DFT results

Pr3Ga3Ge2O10S3 in P-62c / r2SCAN / length of lattice vector a 10.102 Å / unit cell dimension c 7.416 Å
B3 AlP / HSE06+D3 / calculated band gap 2.22 eV [measured: band gap 2.45 eV (300 K, indirect absorption edge)]
tetragonal AgInS2 / HSE06+D3 / E_f -0.53 eV/atom
HoPt3 in No. 221 / LDA / E_f -1.08 eV/atom
orthorhombic CuGeO3 in No. 51 / RPBE (remark: it relaxed far from the starting structure) / length of lattice vector a 10.062 Å / unit-cell parameter b 3.008 Å / unit cell dimension c 6.015 Å [measured: a = 4.796, b = 8.466, c = 2.94 Å (orthorhombic, paramagnetic undimerized, 295 K, Pbmm setting, X-ray and neutron powder diffraction, on the paper's own axes)]
YB6 in No. 221 / PBE+D3 / E_f -0.42 eV/atom
alamosite (PbSiO3) / r2SCANh / E_f -2.38 eV/atom [measured: formation enthalpy -273.83 kcal/mol, or -2.3749 eV/atom (alamosite)]
hexagonal Mn5Si3 in P63/mcm / optB86b-vdW / mean atomic volume 11.3 Å3/atom [measured: volume 12.44 Å³/atom (diffraction)]
tenorite (CuO) / r2SCAN+U (remark: the highest of several in any direction; with HSE06's ε∞) / Γ-point LO phonon wavenumber 667 1/cm
cubic Laves phase NbCo2 / MS2 / mean atomic volume 12.9 Å3/atom [measured: volume 12.95 Å³/atom (diffraction)]
TlCuSe2 in No. 122 / rVV10 / mean atomic volume 27.2 Å3/atom [measured: volume 24.81 Å³/atom (diffraction)]
monoclinic Ga2O3, on the r2SCAN structure / G0W0@r2SCAN / calculated band gap 4.84 eV [measured: band gap 4.9 eV (monoclinic)]
orthorhombic LiGaS2, on the r2SCAN structure / HISS / calculated lowest direct bandgap 4.80 eV [measured: band gap 4.15 eV (orthorhombic Pna21, single crystal, optical absorption)]
SrHfO3 in Pnma / PBE+D3 / mean atomic volume 13.7 Å3/atom
hcp Y in P63/mmc / HSE06 / K_0 42 GPa [measured: bulk modulus 41.2 GPa (298 K)]
Li2EuGeS4 in No. 121, on the r2SCAN structure / r2SCANh / calculated lowest direct bandgap 1.42 eV
HoMnO3 in No. 185 / r2SCAN+D3 / mean atomic volume 12.1 Å3/atom [measured: volume 12.43 Å³/atom (diffraction)]
Cd12Ge17B8O58 in No. 81, on the r2SCAN structure / PBE0 / calculated band gap 4.53 eV [measured: Cd12Ge17B8O58 (phase not stated): band gap 4.27 eV (powder)]
Heusler Co2TiAl / HSE06 / Co spin moment 1.56 Bohr magnetons [measured: ordered moment 0.35 μB (for Co)]
YAl2 in No. 227 / BLYP / elastic stiffness coefficient c33 149 GPa / elastic stiffness coefficient c44 43.9 GPa / elastic stiffness coefficient c66 43.9 GPa
ZrAu2 in No. 139, on the r2SCAN structure / RPA / cohesive energy 4.76 eV/atom
YCu2 in Imma / revTPSS / mean atomic volume 17.2 Å3/atom [measured: volume 18.07 Å³/atom (diffraction)]
ScCo2 in No. 227 / r2SCAN / Co spin moment 1.56 Bohr magnetons
BaZnP2O7 in No. 2 / revPBE / length of lattice vector a 5.505 Å / unit-cell parameter b 7.916 Å / unit cell dimension c 7.742 Å / α 102.64 deg / crystallographic angle β 96.23 deg / interaxial angle gamma 93.43 deg